DFT results

We ran PET-OMat-S (machine-learned potential) on GaIn3Pt10Y2 [Amm2] (remark: without LO-TO splitting) and found that its highest Γ-point phonon frequency is 208 cm^-1.
When Si [C2/m] ((010) in-plane biaxial strain of +2.4%) is calculated with DFT-HSE06 (remark: without LO-TO splitting), the highest Γ-point phonon frequency is 527 cm^-1. When unstrained Si (diamond, Fd-3m) is measured, the highest zone-centre phonon is 15.56 THz, or 519 cm⁻¹ (Raman spectroscopy).
When Au4CdAl3Ba3 [Cm] is calculated with PET-MAD-S 1.6 (machine-learned potential) (remark: without LO-TO splitting), the highest Γ-point phonon frequency is 302 cm^-1.
When Al3AgCuCo [I4/mmm] is calculated with PET-OMat-S (machine-learned potential) (remark: without LO-TO splitting), the highest Γ-point phonon frequency is 333 cm^-1.
When Cd2Cu2Pd [R-3m] is calculated with PET-OMat-S (machine-learned potential) (remark: without LO-TO splitting), the highest Γ-point phonon frequency is 177 cm^-1.
We ran r2SCAN+D3(BJ) on CH2ClI [Pna2_1] (under an applied pressure of 2 GPa) (remark: without LO-TO splitting) and found that its highest Γ-point phonon frequency is 3214 cm^-1.
When SnCoIrMn [F-43m] is calculated with DFT-PBEsol (remark: without LO-TO splitting), the highest Γ-point phonon frequency is 217 cm^-1.
When ZnHgMg2Se4 [R3m] is calculated with DFT-PBEsol (remark: without LO-TO splitting), the highest Γ-point phonon frequency is 314 cm^-1.
We ran PET-MAD-S 1.6 (machine-learned potential) on SnCd2PbS4 [Pmmm] (remark: without LO-TO splitting) and found that its highest Γ-point phonon frequency is 246 cm^-1.
When SnHg4Se5 [R-3m] is calculated with MACE-MPA-0 (machine-learned potential) (remark: without LO-TO splitting), the highest Γ-point phonon frequency is 142 cm^-1.
We ran PET-OMat-S (machine-learned potential) on CoB2PbO6 [R-3] (remark: without LO-TO splitting) and found that its highest Γ-point phonon frequency is 1183 cm^-1.
We ran DFT-PBEsol on Sb2Te2Se [Immm] (remark: without LO-TO splitting) and found that its highest Γ-point phonon frequency is 153 cm^-1. In the lab, Sb2Te2Se (rhombohedral tetradymite-type, R-3m) shows a highest zone-centre phonon of 168 cm⁻¹ (300 K, polarised micro-Raman).
When Sn3NiAu3 [R-3] is calculated with PET-OMat-S (machine-learned potential) (remark: without LO-TO splitting), the highest Γ-point phonon frequency is 162 cm^-1.
We ran SevenNet-l3i5 (machine-learned potential) on TaRb2Br6 [Fm-3m] (remark: without LO-TO splitting) and found that its highest Γ-point phonon frequency is 193 cm^-1.
We ran PET-OMat-S (machine-learned potential) on W3GaC2 [P63/mmc] (remark: without LO-TO splitting) and found that its highest Γ-point phonon frequency is 649 cm^-1.
We ran PET-OMat-S (machine-learned potential) on PuCaO4 [R-3m] (remark: without LO-TO splitting) and found that its highest Γ-point phonon frequency is 645 cm^-1.